TiGeO4 (F-43m) / DFT (r2SCAN) (remark: without LO-TO splitting) / top zone-centre optical mode: 1042 cm^-1
MgCd2Hg3S6 (P3m1) / SevenNet-l3i5 (machine-learned potential) (remark: without LO-TO splitting) / top zone-centre optical mode: 325 cm^-1
zinc blende AlAs, [001] axis strained by +4.5%, remaining dimensions unchanged / DFT-PBE (remark: without LO-TO splitting) / top zone-centre optical mode: 329 cm^-1 [lab value: unstrained AlAs (zinc blende, F-43m): highest zone-centre phonon = 363 cm⁻¹ (Raman)]
BaCaHf2O6 (No. 123) / DFT-PBE (remark: without LO-TO splitting) / top zone-centre optical mode: 788 cm^-1
LaB6 (Pm-3m), at 4 GPa / DFT (LDA) (remark: without LO-TO splitting) / top zone-centre optical mode: 1329 cm^-1 [lab value: LaB6 (Pm-3m) at ambient pressure: highest zone-centre phonon = 1258 cm⁻¹ (single crystal, A1g mode, highest of the Raman-active modes, Raman scattering)]
Cd2BeSeTe2 (No. 156) / revPBE+D3(BJ) (remark: doubtful; without LO-TO splitting) / top zone-centre optical mode: 481 cm^-1
NiCo2As2Cl2 (Cm) / PET-OMat-S (machine-learned potential) (remark: without LO-TO splitting) / top zone-centre optical mode: 297 cm^-1
Cs2MoZnF6 (No. 225) / MACE-MPA-0 (machine-learned potential) (remark: without LO-TO splitting) / top zone-centre optical mode: 476 cm^-1
wurtzite InSb (No. 186), [11-20] axis strained uniaxially by +1.2% / DFT-PBE (remark: without LO-TO splitting) / top zone-centre optical mode: 166 cm^-1 [lab value: unstrained InSb (zinc blende, F-43m): highest zone-centre phonon = 180 cm⁻¹ (Raman spectroscopy)]
half-Heusler YNiBi / SevenNet-0 (machine-learned potential) (remark: without LO-TO splitting) / top zone-centre optical mode: 151 cm^-1
In2GaAlS6 (No. 187) / DFT-PBEsol (remark: without LO-TO splitting) / top zone-centre optical mode: 443 cm^-1
alpha-Zr (P63/mmc), +3% biaxial strain in the (10-10) plane / EAM (force field) (remark: without LO-TO splitting) / top zone-centre optical mode: 182 cm^-1
CaF2-type PtGa2 / PET-OMat-S (machine-learned potential) (remark: without LO-TO splitting) / top zone-centre optical mode: 151 cm^-1
CaAl2ZrO6 (No. 155) / SevenNet-l3i5 (machine-learned potential) (remark: without LO-TO splitting) / top zone-centre optical mode: 747 cm^-1
Pb3Si5 (No. 38) / MACE-MPA-0 (machine-learned potential) (remark: without LO-TO splitting) / top zone-centre optical mode: 403 cm^-1
CSi2O6 (No. 21) / DFT-PBE (remark: without LO-TO splitting) / top zone-centre optical mode: 1238 cm^-1
CoAgP4 (No. 14) / SevenNet-l3i5 (machine-learned potential) (remark: without LO-TO splitting) / top zone-centre optical mode: 481 cm^-1
ZrMoN2 (No. 123) / DFT-PBEsol (remark: without LO-TO splitting) / top zone-centre optical mode: 520 cm^-1
InGaSb2 (P3m1), -1% biaxial strain in the (0001) plane / PET-OMat-S (machine-learned potential) (remark: without LO-TO splitting) / top zone-centre optical mode: 196 cm^-1
CuPt-ordered InGaP2 / DFT-PBE (remark: without LO-TO splitting) / top zone-centre optical mode: 338 cm^-1 [lab value: InGaP2 (alloy, F-43m): highest zone-centre phonon = 372 cm⁻¹ (infrared transmission)]
K2Ag2SeTe (No. 99), [001] axis strained uniaxially by +1.6% / DFT-PBEsol (remark: without LO-TO splitting) / top zone-centre optical mode: 142 cm^-1
Si5Ge7 (No. 143) / DFT (LDA) (remark: without LO-TO splitting) / top zone-centre optical mode: 474 cm^-1
MgZnO2 (No. 160), ε_biax = -1.6% in the (0001) plane / DFT-PBEsol (remark: without LO-TO splitting) / top zone-centre optical mode: 556 cm^-1
rhombohedral Sb (R-3m) / MACE-MPA-0 (machine-learned potential) (remark: without LO-TO splitting) / top zone-centre optical mode: 163 cm^-1 [lab value: highest zone-centre phonon = 150.8 cm⁻¹ (single crystal, 290 K, femtosecond pump-probe reflectivity)]